DFT results

- Zn$_{3}$MoN$_{4}$ (space group #31), -1% biaxial strain in the (001) plane: r2SCAN meta-GGA volume 11.9 Å³ per atom; vs expt.: unstrained Zn3MoN4 (Pmn21): volume = 12.33 Å³/atom (295 K, diffraction)